DFT-PBEsol predicts that In2GaP3 [P3m1] has a lattice parameter along the a axis of 4.053 Å, a c-axis lattice parameter of 9.958 Å, a ρ of 4.599 g/cc, an average nearest-neighbor distance of 2.447 Å and a min. internuclear distance of 2.351 Å.

DFT-PBE gives zinc blende BP [F-43m] a lattice parameter along the a axis of 4.548 Å, a ρ of 2.949 g/cc, an average nearest-neighbor distance of 1.970 Å and a min. internuclear distance of 1.970 Å. Experimentally, it has a = 4.538 Å (zinc blende, single crystal, 100 K, single-crystal XRD) and a density of 2.97 g/cm³ (sphalerite, theoretical (X-ray) density).

SevenNet-0 (machine-learned potential) gives a neutral oxygen vacancy defect (site 5 of 6) in Mg₅ZnO₆ [Cm] (36-atom cell, from the pure elements) a formation energy of 6.0 eV.

AM05 gives InGa₂AlP₃Sb [Pm] a ΔE_mix vs. R3m In₃AlP₃Sb and R3m Ga₃AlP₃Sb of 20.60 meV per atom.

MACE-MPA-0 (machine-learned potential) gives CuAu-type NaBi(1 1 0) surface (7.2 Å film) a specific surface energy of 0.3 J/m².

DFT-r2SCAN predicts that the (100) surface of Co2NiSi6 [I4/mmm] (3.8 Å film) (remark: doubtful) has a mean density of states in a window of roughly ±0.2 eV centred on E_F of 0.478 states/eV per atom.

DFT-PBE gives WMo₃N₂(0 1 0) surface [Imm2] (8.5 Å film) a WF of 4.0 eV.

PET-OMat-S (machine-learned potential) predicts that YTaC2 [R-3m] has an E_f of -0.6 eV/atom.

DFT-PBE gives the (010) surface of AgTlTe [Pnma] (9.9 Å film) (remark: doubtful: the cells may differ in a second way, such as a distortion that only some of them made, so their differences needn't come from the stated change) an ionization potential (IP) of 4.7 eV.

PET-OMAD-S+D3(BJ) (machine-learned potential) predicts that Ga₂AlP₃(1 0 0) surface [I-4m2] (3.9 Å film) has a specific surface energy of 1.0 J/m².

DFT-PBE predicts that Nb₄C₅ [I4/m] has a mean density of states in a window of roughly ±0.4 eV centred on E_F of 0.404 states/eV per atom.

MEAM (force field) gives bcc Mo(1 1 0) surface (20.1 Å film) a specific surface energy of 2.8 J/m². In the lab, Mo (Im-3m) shows a mean surface energy of 1.96 J/m² (solid-vapor, at the melting point).